With r2SCAN+D3(BJ)-ATM, we obtain for Bi_Mo (site 2 of 3) in WMo3S7Te [Pm, monoclinic] (1-in-12 replacement) (remark: doubtful: it includes the strain energy of another functional's geometry) an energy of substitution of 5.84 eV. With r2SCAN+D3(BJ), we obtain for neutral V_Sr in Sr2TiOsO6 [Fm-3m, cubic] (40-atom host supercell, chemical potentials taken from the elemental phases) (remark: doubtful) a defect formation enthalpy ΔH_f of 5.77 eV. With HSE06, we obtain for CrPt7 [P-1, triclinic] a N(E) within ~0.4 eV of E_F of 0.729 states/eV per atom, a near-E_F spin polarization of 33.07 % and a largest on-site spin moment of 3.284 μB. With r2SCAN+D3(BJ), we obtain for a 2D sheet of AsP3 [Cm, monoclinic] (1 monolayer) an E_f of 0.15 eV/atom. With HSE06, we obtain for MgSO4 [F-43m, cubic] a calculated band-gap energy of 7.11 eV. With HISS, we obtain for the (11-20) facet of Sc3Sb2S [P-3m1, trigonal] (slab thickness = 5.9 Å) a N(E) within ~0.2 eV of E_F of 0.290 states/eV per atom. With HSE12s, we obtain for the (100) facet of FeCoPt [I4mm, tetragonal] (slab thickness = 4.0 Å) a N(E) within ~0.2 eV of E_F of 0.334 states/eV per atom, a near-E_F spin polarization of -39.19 % and a largest on-site spin moment of 3.503 μB. With GGA-PBEsol, we obtain for the (10-10) facet of UPtSn [P-62m, hexagonal] (slab thickness = 12.6 Å) an electron work function of 3.40 eV. Calculations on In2Al3O8 [C2/m, monoclinic] with r²SCAN yield a N(E) within ~0.4 eV of E_F of 0.536 states/eV per atom. Calculations on alpha-Np with r²SCAN yield a V/N of 18.2 Å^3/atom. As measured, it has a volume of 19.22 Å³/atom (diffraction). Calculations on Te_Cl (next to 6 Cs) in Cs3Ag2Cl3Br2 [Fmmm, orthorhombic] (1-in-9 replacement) with r²SCAN (remark: doubtful) yield a largest on-site spin moment of 0.812 μB. With GGA-PBEsol, we obtain for Sc4CNO2 [I4/mmm, tetragonal] an elastic stiffness coefficient c33 of 434.8 GPa, an elastic stiffness coefficient c44 of 144.9 GPa, a ν_H of 0.193, a speed of sound (longitudinal, polycrystalline) of 9.490 km/s, a transverse sound velocity v_t of the polycrystalline aggregate of 5.852 km/s and a Θ_D (elastic) of 858.8 K. With r²SCAN, we obtain for neutral V_Zn (site 2 of 3) in Pt2Cu3Zn3 [Pmmm, orthorhombic] (calculated in a cell of 32 atoms) a N(E) within ~0.4 eV of E_F of 0.263 states/eV per atom. Calculations on a film with its surfaces parallel to the (100) planes of Mn5Ge (thickness ≈ 7 Å, Fe substituted for the outermost Mn) with GGA-PBEsol (remark: doubtful) yield a mean nearest-neighbour (NN) spacing of 2.384 angstrom, a vertical distance between the top and bottom atoms of 5.811 angstrom and a nearest-neighbour distance from a substitution site to the rest of the slab of 2.329 angstrom. Calculations on neutral V_Ir (8-fold site) in Sc4Ir3Ag [P4/mmm, tetragonal] (32-atom host supercell, chemical potentials taken from the elemental phases) with LDA (remark: doubtful: it includes the strain energy of another functional's geometry) yield a defect formation enthalpy ΔH_f of 2.72 eV. Calculations on the (001) facet of WPt2 [Cmcm, orthorhombic] (slab thickness = 6.8 Å) with r2SCAN+SOC yield a N(E) within ~0.2 eV of E_F of 0.501 states/eV per atom. With SOGGA11, we obtain for Si_V in pseudolyonsite (Cu3V2O8) (1-in-4 replacement) (remark: not the ground state; doubtful: the moment doesn't fit the electron count, so bands are partly filled on this k-mesh) a total spin magnetic moment of the cell of 3.832 μB and a largest on-site spin moment of 0.556 μB. Calculations on Pt_Si in Mn5Si3-type Zr5Si3 (1-in-12 replacement) with HSE06 yield a N(E) within ~0.4 eV of E_F of 0.450 states/eV per atom. Calculations on Pd3AgTe [P21/m, monoclinic] with PET-OMat-S (machine-learned potential) yield a V/N of 17.5 Å^3/atom. Calculations on a 2D sheet of SiC with HSE06 yield a conduction band minimum below the vacuum level of 2.10 eV. With r²SCAN, we obtain for Sb_Te (site 1 of 2) in BaIn2Te4 [Cccm, orthorhombic] (1-in-16 replacement) a total spin magnetic moment of the cell of 1 μB and a largest on-site spin moment of 0.412 μB. Calculations on MgMnBi2S4Br2 [C2/m, monoclinic] with r2SCAN+rVV10 (remark: not the ground state; doubtful: it includes the strain energy of another functional's geometry) yield an E_f of -1.09 eV/atom. With r2SCAN+SOC, we obtain for the (111) surface of MgPt3 [Pm-3m] (4.5 Å film) (remark: doubtful) a N(E) within ~0.2 eV of E_F of 0.815 states/eV per atom. Calculations on a film with its surfaces parallel to the (010) planes of BaMgF4 (thickness ≈ 7 Å, H substituted for the outermost F) with HISS yield a conduction band minimum below the vacuum level of 1.65 eV. With PBEsol+SOC, we obtain for MnRhSb [F-43m] a N(E) within ~0.4 eV of E_F of 0.614 states/eV per atom, a largest on-site spin moment of 3.383 μB and a highest atom-resolved orbital moment m_L in absolute value of 0.030 μB. Calculations on Ba3Si2GeO9 [R-3m, rhombohedral] with HSE06 yield an E_f of -2.64 eV/atom. With GGA-PBEsol, we obtain for BaCu [R-3m, rhombohedral] a N(E) within ~0.2 eV of E_F of 0.661 states/eV per atom and an average v_F of 3.618 10⁵ m/s. With GGA-PBEsol, we obtain for Cl_O (site 3 of 3) in Ru2O5 [C2/c, monoclinic] (1-in-20 replacement) an energy of substitution of 2.36 eV. Calculations on neutral Si_Ge in ordered Ge0.125Si0.875 [Pmn21, orthorhombic] (calculated in a cell of 32 atoms) with mBJ yield a calculated largest spacing between adjacent energy levels near the Fermi level of 1.194 eV and a calculated HOMO-LUMO gap of 1.194 eV. Calculations on Cu3Au-type PtNi3 with r²SCAN (remark: doubtful: the average over energy may be far from the value at the Fermi level itself, and can even change the other way) yield a near-E_F spin polarization of -72.08 %. With HSE06, we obtain for the (10-10) facet of Nb3V3Pt2 [R32, rhombohedral] (slab thickness = 8.1 Å) (remark: doubtful: it includes the strain energy of another functional's geometry) an E_surf of 2.80 J m⁻². With HSE06, we obtain for the (10-10) facet of Y3Pt2AuZn3 [P-62m, hexagonal] (slab thickness = 6.3 Å) a N(E) within ~0.2 eV of E_F of 0.515 states/eV per atom.